Q: What does r2SCAN give for HgCd4SeTe4 (space group R3m) (remark: without LO-TO splitting)?
A: The ω$_{max}$(Γ) is 181 cm-1.

Q: What does HSE06 give for MgHg3RhNi (space group C2/m) (at 8 GPa) (remark: without LO-TO splitting)?
A: The ω$_{max}$(Γ) is 346 cm-1.

Task: estimate the r2SCAN+D3(BJ)-ATM result for RbLi₂YCl₆ (space group R3̄) (at p = 6 GPa) (remark: without LO-TO splitting).
Answer: ω$_{max}$(Γ) 378 cm-1

Q: What does SOGGA give for CdZrZn$_{2}$ (space group P4/mmm, no. 123) (with the lattice vectors of MgZrZn$_{2}$) (remark: without LO-TO splitting)?
A: The ω$_{max}$(Γ) is 204 cm-1.

Q: What does SevenNet-0 (machine-learned potential) give for MgCdZn2Se4 (space group P-42m) (remark: without LO-TO splitting)?
A: The ω$_{max}$(Γ) is 263 cm-1.

Q: What does PBEsol give for AgIn$_{5}$ (space group P-62m, no. 189) (remark: without LO-TO splitting)?
A: The ω$_{max}$(Γ) is 119 cm-1.

Task: estimate the r2SCAN result for L12 CoPt$_{3}$ (sheared by +1.2% between the [110] and [001] axes) (remark: without LO-TO splitting).
Answer: ω$_{max}$(Γ) 200 cm-1

Q: What does HSE06+D3 give for β-gallium(II) sulfide (remark: without LO-TO splitting)?
A: The ω$_{max}$(Γ) is 370 cm-1.
Measurements on GaS (P63/mmc) find a highest zone-centre phonon of 360.7 cm⁻¹ (β, 298 K, A1g mode, Raman).

Task: estimate the PET-MAD-S 1.6 (machine-learned potential) result for SrLa$_{2}$Hg$_{3}$ (space group P4/mmm, no. 123) (sheared by +4.5% between the [100] and [001] axes) (remark: without LO-TO splitting).
Answer: ω$_{max}$(Γ) 115 cm-1

Task: estimate the HSEsol result for AlB2-type titanium diboride (space group P6/mmm, no. 191) (+2.4% (10-10) biaxial strain, out-of-plane dimension fixed) (remark: without LO-TO splitting).
Answer: ω$_{max}$(Γ) 916 cm-1

Task: estimate the CHGNet 0.3.0 (machine-learned potential) result for famatinite In$_{0.25}$Ga$_{0.75}$As (at 3 gigapascals) (remark: without LO-TO splitting).
Answer: ω$_{max}$(Γ) 192 cm-1

Task: estimate the r2SCAN result for HfTiCoNi (space group Amm2, no. 38) (remark: without LO-TO splitting).
Answer: ω$_{max}$(Γ) 248 cm-1

Q: What does r2SCAN give for Cu$_{2}$InAlO$_{4}$ (space group P2/m, no. 10) (remark: without LO-TO splitting)?
A: The ω$_{max}$(Γ) is 719 cm-1.

Task: estimate the PBEsol result for HgTe (space group P3221) (+1.2% shear strain between [11-20] and [0001]) (remark: without LO-TO splitting).
Answer: ω$_{max}$(Γ) 166 cm-1
Measurements on HgTe (zinc blende, F-43m) find a highest zone-centre phonon of 116 cm⁻¹ (film, 1.5 K, resonant Raman scattering).

Q: What does PBEsol give for CaRuNiO$_{6}$ (space group P312, no. 149) (with the lattice vectors of BaRuNiO$_{6}$) (remark: without LO-TO splitting)?
A: The ω$_{max}$(Γ) is 640 cm-1.

Task: estimate the HSE06 result for Nb4Au (space group C2/m) (remark: without LO-TO splitting).
Answer: ω$_{max}$(Γ) 230 cm-1